First-principles data

crystal; space group; system; lab value; method; remark; result
monoclinic TiPt3SSe7; Pm, monoclinic; -; -; PBE+D3(BJ); doubtful: it relaxed to a cell whose proportions differ from the given one's by over 8%; electronic density of states near the Fermi level (within about 0.4 eV) 0.229 states/eV per atom
tetragonal WNi; P4/mmm, tetragonal; (110) face, 11.3-Å-thick slab; -; DFT (LDA); -; E_vac − EF 4.68 eV
antifluorite Na2Se; Fm-3m; (110) surface, 9.7 Å film; -; DFT-PBE; -; "avg. NN distance rNN 2.893 Å; slab thickness d between the centres of the outermost atoms 7.103 Å; shortest interatomic distance 2.876 Å"
hexagonal NbMoN2; P63/mmc, hexagonal; (11-20) face, 4.3-Å-thick slab; -; DFT-PBE; -; surface energy γ 2.46 J m⁻²
hexagonal ordered W0.5Mo0.5Te2; P-6m2, hexagonal; neutral Te antisite on the Mo site, 24-atom supercell; -; rVV10; -; "average outward movement of the atoms coordinating the defect site 0.300 Å; max. displacement of host atoms 0.685 Å"
Zr3CN2; P-1; -; -; DFT-PBE; -; electronic density of states near the Fermi level (within about 0.4 eV) 0.286 states/eV per atom
ZnS2; Pa-3; (001) surface, 9.0 Å film; -; HSE06@PBE; -; theoretical minimum vertical band gap 2.870 eV
fcc Cu; -; (110) face, 3.9-Å-thick slab; Cu (fcc, Fm-3m): mean surface energy 1.75 J/m²; PET-OMat-S (machine-learned potential); -; surface energy γ 1.73 J m⁻²
SmMn2Si2; I4/mmm; -; -; DFT-PBEsol; -; largest atomic spin magnetic moment 5.365 μ_B
hexagonal Hg; P6/mmm, hexagonal; neutral vacancy (14-fold site), 27-atom host supercell, chemical potentials taken from the elemental phases; -; DFT-PBE; -; energy of formation 0.11 eV
orthorhombic La2Ni5Cu5; Amm2, orthorhombic; -; -; SevenNet-0 (machine-learned potential); -; volume per atom 14.9 Å³/atom
2H-CuInO2; -; neutral Cu-site vacancy, 32-atom supercell; -; DFT-PBEsol; -; "average outward movement of the atoms coordinating the defect site 0.080 Å; max. displacement of host atoms 0.162 Å"
cubic BAs; -; neutral native As interstitial, As-rich limit, 54-atom supercell; -; DFT-PBE; -; energy of formation 8.41 eV
L12 LaSn3; -; -; Debye temperature 205 K (calorimetric, experimental value quoted from Bucher et al.); rev-vdW-DF2; -; "polycrystalline longitudinal elastic wave velocity vl 3.429 km/s; polycrystalline transverse sound velocity 1.810 km/s; θD^el 196.2 K"
In3P2As; I-4m2; neutral In vacancy (next to 4 P), 30-atom cell; -; DFT-PBEsol; -; "average outward movement of the atoms coordinating the defect site -0.226 Å; max. displacement of host atoms 0.226 Å"
orthorhombic PdNiGe2; Pmn21, orthorhombic; -; -; DFT (LDA); -; electronic density of states near the Fermi level (within about 0.2 eV) 0.332 states/eV per atom
monoclinic Mg6SbP2As; C2/m, monoclinic; -; -; PET-OMat-S (machine-learned potential); -; volume per atom 23.9 Å³/atom
tetragonal ordered Ge0.5Si0.5O2; P-421m, tetragonal; (001) face, 5.6-Å-thick slab; -; DFT (LDA); -; conduction band minimum below the vacuum level 5.43 eV
orthorhombic perovskite ScAlO3; -; -; -; DFT-PBE; -; theoretical bandgap energy 4.65 eV
trigonal In2GaAl3P6; P31m, trigonal; -; -; PBE+D3(BJ); -; reciprocal of the direction-averaged inverse hole effective mass 0.297 mₑ
CrSBr; -; freestanding sheet; -; DFT-PBEsol; -; largest atomic spin magnetic moment 2.722 μ_B
epsilon-TaN; P-62m, hexagonal; (10-10) face, 16.6-Å-thick slab; -; DFT-PBE; -; electronic density of states near the Fermi level (within about 0.2 eV) 0.250 states/eV per atom
MoWSe3Te; P3m1; As substituting for Se (site 4 of 6), 1 in 18; -; rev-vdW-DF2; doubtful: it includes the strain energy of another functional's geometry; substitution energy E_sub 1.41 eV
TiMoN2O2; C2/m; (001) surface, 6.3 Å film; -; optB88-vdW; -; ionisation energy 6.42 eV